DFT results

formula & symmetry & system & method & remark & result & experiment \\
\hline
Ba4PI5 & P-1 & Se substituting for I (site 3 of 3), 1 in 15 & DFT (r2SCAN) & - & M$_{tot}$ per cell 1 μ_B & - \\
Sc2RuIr & Fm-3m & (110) surface, 6.7 Å film & TM & - & calculated energy gap 0.0 eV & - \\
Zr$_{5}$Ir$_{3}$ & P6$_{3}$/mcm & Hf on the Zr site (8-fold site), 1 in 20 & hybrid DFT (HSE06) & - & energy of substitution -0.1 eV & - \\
Ca2MgSi2O7 & P-421m & - & hybrid DFT (HSE06) & - & calculated largest energy gap near the Fermi level 6.264 eV; calculated ε(lowest unoccupied) − ε(highest occupied) 6.264 eV & optical gap 7.0 eV (roughly, between 10 K and room temperature, from the excitation spectra of Eu²⁺) \\
ScAu$_{5}$ & P$\bar{6}$2m & Cd on the Au site (next to 10 Au and 2 Sc), 1 in 30 & r²SCAN+SOC & doubtful: it includes the strain energy of another functional's geometry & energy of substitution -0.3 eV & - \\
ordered Ta$_{0.5}$Nb$_{0.5}$P & Pm & - & PET-OMAD-S (machine-learned potential) & - & mixing enthalpy with respect to Cmcm TaP and Cmcm NbP -0.711 meV/atom & - \\
SrAgIn2Sn & I4mm & (100) surface, 4.6 Å film & DFT (r2SCAN) & - & specific surface energy 0.7 J/m2 & - \\
orthorhombic bismuth chromite & - & Si on the Bi site, 1 in 8 & hybrid DFT (HSE06) & not the ground state & calculated largest energy gap near the Fermi level 1.337 eV; calculated ε(lowest unoccupied) − ε(highest occupied) 1.337 eV; M$_{tot}$ per cell 23 μ_B; largest single-site spin moment (m$_{max}$) 2.563 μ_B & undoped BiCrO3 (monoclinic distorted perovskite, C2/c): band gap 1.4 eV (powder, soft X-ray emission and absorption) \\
SrPdCuAsSb & P4/nmm & - & PET-OMat-S (machine-learned potential) & - & volume 21 Å³ per atom & - \\
BaAlNbO$_{5}$ & C2/c & - & DFT (r2SCAN) & doubtful & directionally averaged hole effective mass (harmonic mean) 1.988 m_e & - \\
Cs$_{2}$ZnCl$_{4}$F & P4/mmm & - & DFT (PBEsol) & doubtful: the cell and its end members may not have kept one structure & mixing enthalpy with respect to P4/mmm Cs$_{2}$ZnF$_{5}$ and P4/mmm Cs$_{2}$ZnCl$_{5}$ 22.30 meV/atom & - \\
YWN$_{2}$ & Pnma & - & DFT (PBEsol) & - & Hill-averaged shear modulus G$_{H}$ 164.3 GPa; aggregate Young's modulus Y (VRH) 405.7 GPa; polycrystalline Poisson's ratio ν (Hill average) 0.235; longitudinal acoustic velocity (polycrystalline average) 6.665 km s⁻¹; S-wave velocity of the polycrystalline material 3.924 km s⁻¹; Debye characteristic temperature from elastic data 570.3 K & - \\
zirconium trisulfide & P2$_{1}$/m & vanadium on the Zr site, 1 in 8 & GW (G0W0@r²SCAN) & - & calculated largest energy gap near the Fermi level 1.371 eV; calculated ε(lowest unoccupied) − ε(highest occupied) 1.371 eV & undoped ZrS3 (P21/m): band gap 2.0 eV (roughly, at an unstated temperature) \\
Ca3Cu6As3Sb2P & P31m & - & hybrid DFT (HSE06) & doubtful: it includes the strain energy of another functional's geometry & formation energy per atom -0.4 eV/atom & - \\
Ba$_{2}$Ca$_{2}$Au$_{4}$BiSb$_{3}$ & Cm & - & DFT (PBEsol) & - & volume 27 Å³ per atom & - \\
Nb$_{5}$TiC$_{6}$(010) surface & C2/m & 14.1 Å film & DFT (r2SCAN) & - & vacuum work function 3.7 eV & - \\
Co$_{3}$Si & Fm$\bar{3}$m & neutral antisite Si on the Co sublattice (next to 8 Co), 32-atom cell & DFT (PBEsol) & - & mean outward relaxation of the nearest neighbours around the defect -0.068 Å; maximum atomic displacement in the host lattice 0.068 Å & - \\
KGaH$_{2}$(001) surface & Cmcm & 4.5 Å film & r²SCAN-L & doubtful: it includes the strain energy of another functional's geometry & specific surface energy 0.4 J/m2 & - \\
Ta$_{11}$W(010) surface & Cmmm & 20.8 Å film & DFT (PBEsol) & - & vacuum work function 4.8 eV & - \\
Y2Zr2O7 & C2/m & (010) surface, 4.7 Å film & r²SCAN+D3(BJ)-ATM & - & electron affinity (EA) 1.5 eV & - \\
BaSr$_{3}$Sb$_{2}$O & I4mm & - & DFT (PBEsol) & - & single-crystal elastic constant C33 60.17 GPa; single-crystal elastic constant C44 21.39 GPa; polycrystalline Poisson's ratio ν (Hill average) 0.236; longitudinal acoustic velocity (polycrystalline average) 3.851 km s⁻¹; S-wave velocity of the polycrystalline material 2.263 km s⁻¹; Debye characteristic temperature from elastic data 237.9 K & - \\
ZrCu$_{5}$ & P6/mmm & Mo on the Zr site, 1 in 6 & DFT (r2SCAN) & - & energy of substitution 2.8 eV & - \\
Be$_{2}$SiCN$_{4}$ & I$\bar{4}$ & - & hybrid DFT (HSE06) & - & mass density 3.311 g/cm³; mean NN distance 1.584 Å; average distance d$_{avg}$ from C to the 4 nearest atoms 1.493 Å; average distance d$_{avg}$ from Si to the 4 nearest atoms 1.723 Å & - \\
silver thiophosphate & Pmn2$_{1}$ & Cr on the Ag site (site 1 of 2), 1 in 12 & r²SCAN+rVV10 & - & M$_{tot}$ per cell 5 μ_B; largest single-site spin moment (m$_{max}$) 3.981 μ_B & - \\